Within PBE+D3(BJ), zirconium nitride chloride [#166] (pressure: 1.5 GPa) is found to have a theoretical band gap of 1.73 eV. In the lab, ZrNCl (R-3m) at ambient pressure shows a band gap of 3.0 eV.
Within GGA-PBEsol, ScGaN2 [R3m] is found to have a shear modulus (Hill average) of 53.40 GPa, a Young's modulus (Hill average) of 144.1 GPa, an elastic constant C11 of 264.4 GPa, an elastic constant C12 of 110.6 GPa and an elastic constant C13 of 97.48 GPa.
Within GGA-PBEsol, wurtzite boron phosphide [#186] (pressure: 3 GPa) is found to have a volume of 11.4 Å³/atom. Measurements on BP (F-43m) at ambient pressure find a volume of 11.77 Å³/atom (diffraction).
2H-SnS2 [P-3m1] (+1.5% biaxial strain in the (0001) plane, other dimensions held) was studied in PBE+D3(BJ), where its theoretical band gap equals 1.11 eV. As measured, unstrained SnS2 (2H, P-3m1) has a band gap of 2.2 eV (indirect).
Within GGA-PBEsol, D022 titanium trialuminide [#139] (pressure: 3 GPa) is found to have a bulk modulus of 124 GPa. Experiment gives TiAl3 (I4/mmm) at ambient pressure a bulk modulus of 97 GPa (ultrasonic pulse echo).
hcp La [P63/mmc] (-2.25% biaxial strain in the (10-10) plane, other dimensions held) was studied in revTPSS (remark: doubtful), where its mean Fermi velocity equals 3.140 10⁵ m/s.
Within GGA-PBEsol, SrAgTeF [#129] is found to have an elastic Debye temperature of 225.4 K.
Within GGA-PBEsol, LiRhIn2 [Fm-3m] (remark: without LO-TO splitting) is found to have a highest zone-center phonon of 341 cm-1.
Within AM05, LuBr2 [Fm-3m] is found to have a lowest optical phonon at the zone centre (negative if imaginary) of 108.0 cm⁻¹.
Within GGA-PBEsol, AlB2-type ZrB2 [P6/mmm] is found to have a resistivity from phonons at 300 K (in the basal plane) of 4.495 μΩ cm, a resistivity from phonons at 300 K (along c) of 5.646 μΩ cm, an electron-phonon coupling constant λ of 0.115 and an electrons' mean free path at 300 K of 50.82 nm. In experiments on it, the resistivity is 9.2 μΩ cm (298 K) and the resistivity is 9.2 μΩ cm (hexagonal).
calcium disilicide [#225] was studied in r²SCAN, where its density of states within about 0.2 eV of the Fermi level equals 0.415 states/eV per atom, its mean Fermi velocity equals 6.100 10⁵ m/s, its Drude plasma energy (mean over directions) equals 6.168 eV, its resistivity times mean free path, ρλ (mean over directions) equals 12.91 10⁻¹⁶ Ω m² and its energy relative to the R-3m structure equals 968.5 meV/atom.
Within GGA-PBE, titanium mononitride (biaxially strained by -0.5% in the (110) plane) is found to have a density of states within about 0.2 eV of the Fermi level of 0.427 states/eV per atom, a mean Fermi velocity of 6.947 10⁵ m/s, a Drude plasma energy (mean over directions) of 7.655 eV, a resistivity times mean free path, ρλ (mean over directions) of 6.086 10⁻¹⁶ Ω m², an energy relative to the unstrained cell of 0.930 meV/atom and a mean in-plane stress, positive in tension of -2.903 GPa. In the lab, unstrained TiN (Fm-3m) shows a plasma energy of 7 eV.
Within GGA-PBEsol, A15 Ta3Au [#223] is found to have a bulk modulus of 221 GPa.
diyttrium carbide [#166] (pressure: 6 GPa) was studied in GGA-PBEsol, where its change in volume equals -8.008 %.
Within PET-MAD-S 1.6 (machine-learned potential), B2SbP [#115] is found to have an energy of mixing from BP and BSb in the F-43m structure of 147.7 meV/atom.
Within PET-OMAD-S (machine-learned potential), K8SeS3 [Pm-3m] is found to have a formation energy of -1.09 eV/atom.